Formula  Symmetry  System  Method  Remark  Result  measured
PtCu₃Zn₄ intermetallic  #139  -  PBEsol, at 300 K with vibrations  -  finite-temperature volume V at 300 K (DFT-PBEsol, vibrations included) 12.98 Å³/atom  -
(H₃PO)(PI₃)  #1  -  r²SCAN+D4  -  frequency of the lowest-lying optic mode at the zone centre 31 1/cm; maximum phonon frequency ω_max at the Gamma point (no NAC) 2461 1/cm  -
TlSrPbTaO₆  #146  -  r2SCAN meta-GGA  -  E_form -2.16 eV per atom  -
europium ruthenium rhodium silicide (Eu₂RuRhSi₂)  #115  -  DFT (PBE)  -  atomic volume 20.8 Å³/atom  -
Li₅Ta₄Ir₉Al₂ intermetallic  #160  -  DFT (PBE)  -  calculated bandgap 0.00 eV  -
RbBe2AlF8  P-3  -  r²SCAN0  -  magnetic moment 0.00 μB per atom  -
Tl3Al2F9  R3m  -  r2SCAN meta-GGA  -  atomic volume 15.9 Å³/atom  -
potassium magnesium bromide (KMgBr₃)  #160  -  G0W0@r²SCAN  -  calculated smallest vertical QP gap minus fundamental QP gap (G₀W₀ without e–h interaction) 0.21 eV  -
Ga₂B₃P₅O₂₀  #5  -  G0W0@r²SCAN  -  calculated smallest vertical QP gap minus fundamental QP gap (G₀W₀ without e–h interaction) 0.04 eV  -
Hg4TeI2  C2  -  rev-vdW-DF2  -  magnetic moment 0.00 μB per atom  -
silver orthogermanate  #137  -  r2SCAN meta-GGA  -  magnetic moment 0.00 μB per atom  -
MoIBr2  Cmcm  -  r²SCAN+U  -  magnetic moment 0.00 μB per atom  -
YMnAl intermetallic  #91  -  r2SCAN meta-GGA  -  maximum local magnetic moment 3.76 μB; saturation magnetisation μ_0M_s 0.00 T; absolute spin polarisation at the Fermi level 0.0 %; E(lowest non-FM order) − E(FM) -155.3 meV per magnetic atom  -
TiVRe₂ intermetallic  #225  -  r2SCAN meta-GGA  -  atomic volume 14.3 Å³/atom  -
sodium tetrafluoroaluminate  #63  -  PBE0  -  atomic volume 12.0 Å³/atom  volume 11.84 Å³/atom (diffraction)
Na₃Y(CO₃)₃  #40  -  HSE06 hybrid DFT  -  magnetic moment 0.00 μB per atom  -
sodium magnesium silver carbide (NaMgAgC₄)  #160  -  r2SCAN meta-GGA  -  magnetic moment 0.00 μB per atom  -
sodium neptunium oxide (Na₄NpO₅)  #87  -  r2SCAN meta-GGA  -  rigidity modulus 39.8 GPa; Young's modulus E 97 GPa  -
chromium zirconium sulfide (CrZrS₂)  #164  -  r2SCAN meta-GGA  -  E_form -1.32 eV per atom  -
MgTlBi intermetallic  #62  -  r²SCAN+rVV10  -  crystal density 8.11 g/cm^3; ΔE vs. competing phases -13 meV atom⁻¹; cohesive energy E_c 2.44 eV per atom  -
LuYO3  Cm  -  HSE06 hybrid DFT  -  calculated bandgap 5.59 eV  -
hafnium titanium niobium germanide (Hf₂TiNbGe₂)  #131  -  linear response in PBEsol  -  electron-phonon coupling parameter λ_el-ph 0.47  -
GdCo4B4  P42/n  -  r2SCAN meta-GGA  -  bulk modulus B_0 225 GPa  -
barium praseodymium manganese oxide (BaPrMn₂O₅)  #123  -  r2SCAN meta-GGA  4f moments left out  maximum local magnetic moment 3.53 μB; saturation magnetisation μ_0M_s 0.00 T; absolute spin polarisation at the Fermi level 0.0 %; E(lowest non-FM order) − E(FM) -135 meV per magnetic atom  -
Na2ZnTiO4  C2221  -  r2SCAN meta-GGA  -  r2SCAN-calculated ε_inf 3.05  -
Li5OI3  P4/mmm  -  DFT (PBE)  -  crystal density 3.81 g/cm^3; cohesive energy E_c 3.08 eV per atom  -
yttrium iron antimonide (Y₆FeSb₂)  #189  -  r2SCAN meta-GGA  -  atomic volume 27.5 Å³/atom  volume 26.85 Å³/atom (diffraction)
cesium silver iron fluoride (Cs₂AgFeF₆)  #225  -  DFT (PBE)  -  magnetic moment 0.00 μB per atom  -
Sr₂MnSbO₆  #87  -  r2SCAN meta-GGA  -  magnetic moment 0.40 μB per atom  -
iron tantalum vanadium oxide (FeTaV₂O₈)  #71  double counting: following, kelvin: 600  PBEsol+DMFT at 600 K, paramagnetic  -  paramagnetic bandgap E_g calculated with DMFT 0.0 eV; maximum persistent local magnetic moment along one axis in the paramagnetic state (DMFT) 4.6 μB; maximum DMFT instantaneous local moment √⟨m_z²⟩ 4.69 μB  -
PdB2S4  I4/m  -  r²SCAN+rVV10  -  atomic volume 16.2 Å³/atom  -
potassium lithium lutetium antimonide (K₂LiLuSb₂)  #115  -  HSE06 hybrid DFT  -  calculated lowest direct bandgap 2.45 eV  -